Computed values

[hybrid DFT (HSE06)] TlBa₂Sr₂V₃O₁₂ (I4₁/acd, #142): theoretical band gap = 4.13 eV
[DFT (r2SCAN)] VAg4Au4 (I4/mmm): shear elastic modulus = 25 GPa, Young's modulus (Y) = 71 GPa
[r2SCAN+rVV10] KBaSr2Sc2W2O12 (P-4m2): B0 = 169 GPa
[Meep, on r2SCAN] SiB₄As₃ (P4̄3m, #215): contrast for dense lines and spaces on the mask = 92.4 %, mask's best-focus shift between two pitches = 5.9 nm
[r2SCAN+rVV10] Mg2PdAgSnSb (Pmm2): minimum ħω_p over polarizations = 5.20 eV, plasma frequency anisotropy ωp,mid/ωp,max along the principal axes = 0.99, flat-surface solar absorptance = 38 %, T_vis (daylight, 10 nm thick film) = 71 %, −ε1/ε2 at 633 nm = 0.92, R at 633 nm = 51 %
[DFT (r2SCAN)] Sc₂CuN (P4/nmm, #129): formation enthalpy = -1.16 eV/atom
[r2SCAN+rVV10] CsDyZnTe₃ (Cmcm, #63): crystallographic density Dx = 5.81 g/cm^3, E_compound − E_competing phases = -22 meV per atom; vs measured: density 5.803 g/cm³ (orthorhombic, 153 K, calculated from X-ray cell)
[DFT (r2SCAN)] Ta4WPd3Se (P4/nmm): magnetization M = 0.00 μB/atom
[DFT (r2SCAN)] V₄MoC₄ (I4/m, #87): crystallographic density Dx = 6.41 g/cm^3, E_compound − E_competing phases = 43 meV per atom, cohesive energy = 6.61 eV/atom, density of states at the Fermi level = 0.48 per eV per atom
[r2SCAN+rVV10] Mn₆Al₅Si₆ (I4mm, #107): crystallographic density Dx = 5.25 g/cm^3, E_compound − E_competing phases = 50 meV per atom, cohesive energy = 4.32 eV/atom
[r2SCAN+U] Sr₇Mn₄O₁₃ (P2₁/c, #14): highest magnetic moment on any atom = 3.10 Bohr magnetons, magnetisation μ0M = 0.00 T, energy gain of the FM state over the most stable alternative spin configuration = -106 meV per magnetic atom
[r2SCAN+U] PrMoO₃ (Pnma, #62): B0 = 182 GPa
[HSE06+D3] AlHfTe₃ (R3̄, #148): magnetization M = 0.00 μB/atom
[DFT (r2SCAN)] SnSe (P21/m): formation enthalpy = -0.44 eV/atom; vs measured: SnSe (Pnma): formation enthalpy -21.7 kcal/mol, or -0.471 eV/atom (298 K, hot-zone calorimetry)
[DFT (r2SCAN)] NiZnGa₂ (P4₂/mnm, #136): theoretical band gap = 0.00 eV
[r2SCANh] HgZn4Si5As10 (P1): theoretical band gap = 1.85 eV
[PBEsol-1/2] HgAl₂SiSb₄ (I4̄, #82): electronic gap at the PBEsol-1/2 level = 0.79 eV
[r2SCAN+rVV10] KLiBa2Ag2Po2Te4 (Pmmn): minimum ħω_p over polarizations = 0.07 eV, plasma frequency anisotropy ωp,mid/ωp,max along the principal axes = 0.98, flat-surface solar absorptance = 53 %, T_vis (daylight, 10 nm thick film) = 84 %, −ε1/ε2 at 633 nm = 0.00, R at 633 nm = 46 %
[r2SCAN+rVV10] ZnSb2 (P21/c), temperature: 300: c-axis lattice thermal conductivity at 300 K from the Boltzmann transport equation with r2SCAN = 9.02 W m⁻¹ K⁻¹
[DFT (r2SCAN)] Mg₂AlF₇ (P1̄, #2): B0 = 83 GPa
[r2SCAN+rVV10] CdAs2 (I4122), (411) surface: surface energy γ = 0.70 J m⁻²
[r2SCAN+U] Na₂NiO₂ (I4/mmm, #139): volume per atom = 13.9 Å³/atom; vs measured: Na2NiO2 (Cmc21): volume 11.84 Å³/atom (diffraction)
[DFT (r2SCAN)] Fe3Ni (R-3m), (40-41) surface: vacuum work function = 3.95 eV
[DFT (r2SCAN)] Sc₂Hf₅O₁₃ (R3, #146): crystallographic density Dx = 8.76 g/cm^3, E_compound − E_competing phases = 51 meV per atom, cohesive energy = 7.60 eV/atom
[Boltzmann equation in r2SCAN] Be₆SiO₈ (Pnma, #62): off-diagonal share of the lattice thermal conductivity at 300 K from r2SCAN Boltzmann transport = 1.09 %, κL,max/κL,min at 300 K (r2SCAN, BTE) = 1.89, lattice thermal conductivity along the least conductive direction at 300 K (r2SCAN) = 56.5 W m⁻¹ K⁻¹, average phonon broadening relative to mode frequency at 300 K from the BTE with the r2SCAN functional = 0.25 %, average κL at 300 K (BTE, r2SCAN) = 80.92 W m⁻¹ K⁻¹
[r2SCANh] Rb₄NaLu₃Ta₂O₁₂ (C2, #5): theoretical band gap = 4.96 eV
[r2SCAN+rVV10] ZnSn2O3 (Imm2): magnetization M = 0.00 μB/atom
[r2SCAN+rVV10] LiLaSnBi (P4/nmm, #129): B0 = 45 GPa
[DFT (r2SCAN)] TiIr₂Zn (Fm3̄m, #225): crystallographic density Dx = 14.70 g/cm^3, E_compound − E_competing phases = -113 meV per atom, cohesive energy = 5.88 eV/atom, density of states at the Fermi level = 0.08 per eV per atom
[DFT (PBEsol)] ZnSc8Hf6N15 (C2/m), (10-2) surface: vacuum work function = 2.35 eV
[r2SCAN+rVV10] SnP2S6 (Cc): shear elastic modulus = 12 GPa, Young's modulus (Y) = 31 GPa
[hybrid DFT (HSE06)] WRe₂Si (Fm3̄m, #225): volume per atom = 14.2 Å³/atom